Simulation summary

orthorhombic Cu1 Si1 Zr1 [Pnma, orthorhombic] was studied in r²SCAN, where its calculated band gap equals 0.00 eV.
As measured, PbI2 (P63mc) has a band gap of 2.49 eV (nanostructure, 27 nm, 4 K, band-edge exciton photoluminescence peak wavelength). 4H-PbI2 [P63mc] was studied in r²SCAN+rVV10, where its calculated band gap equals 2.59 eV.
K2HgF4 [I4/mmm] was studied in r²SCAN+rVV10, where its calculated band gap equals 2.33 eV.
Experimentally, Nb2O5 (amorphous) has a band gap of 3.4 eV. Within HSE06, N-Nb2O5 [C2/m] is found to have a calculated band gap of 3.04 eV.
Within r²SCAN+rVV10, tetragonal Ag1 Na1 Se1 [P4/nmm, tetragonal] is found to have a calculated band gap of 0.52 eV.
Within r²SCAN+rVV10, RbBS8 [C2] is found to have a calculated band gap of 1.73 eV.
TeS [P3221] was studied in HSE06, where its calculated band gap equals 1.30 eV.
trigonal Cd2 Cl2 Se1 [P3m1, trigonal] was studied in G0W0 with spin-orbit coupling, where its calculated band gap equals 1.51 eV.
rhombohedral cesium tin bromide [R3̄c, rhombohedral] was studied in HSE06, where its calculated band gap equals 0.96 eV.
Ba(IO3)2 [Cm] was studied in HSE06, where its calculated band gap equals 4.27 eV.
Within HSE06, monoclinic F2 O1 Sn2 [C2/m, monoclinic] is found to have a calculated band gap of 3.37 eV.
monoclinic Cs5 F29 Hg6 Sn5 [P2/m, monoclinic] was studied in HSE06, where its calculated band gap equals 3.49 eV.
orthorhombic Ba2 F3 Sb1 Te2 [Pmn2₁, orthorhombic] (non-spin-polarized) was studied in rev-vdW-DF2, where its calculated band gap equals 0.40 eV.
Within HSE06, RbSnCl3 [Cmcm] is found to have a calculated band gap of 3.09 eV.
When Cl1 N1 Zn2 (Pna21) is measured, the band gap is 3.21 eV. Within HSE06, orthorhombic Cl1 N1 Zn2 [Ima2, orthorhombic] is found to have a calculated band gap of 3.26 eV.
As measured, Sb2Se2S (alloy, Pnma) has a band gap of 1.25 eV (nanostructure, optical absorption). Within HSE06, Sb2Se2S [P21/m] is found to have a calculated band gap of 0.91 eV.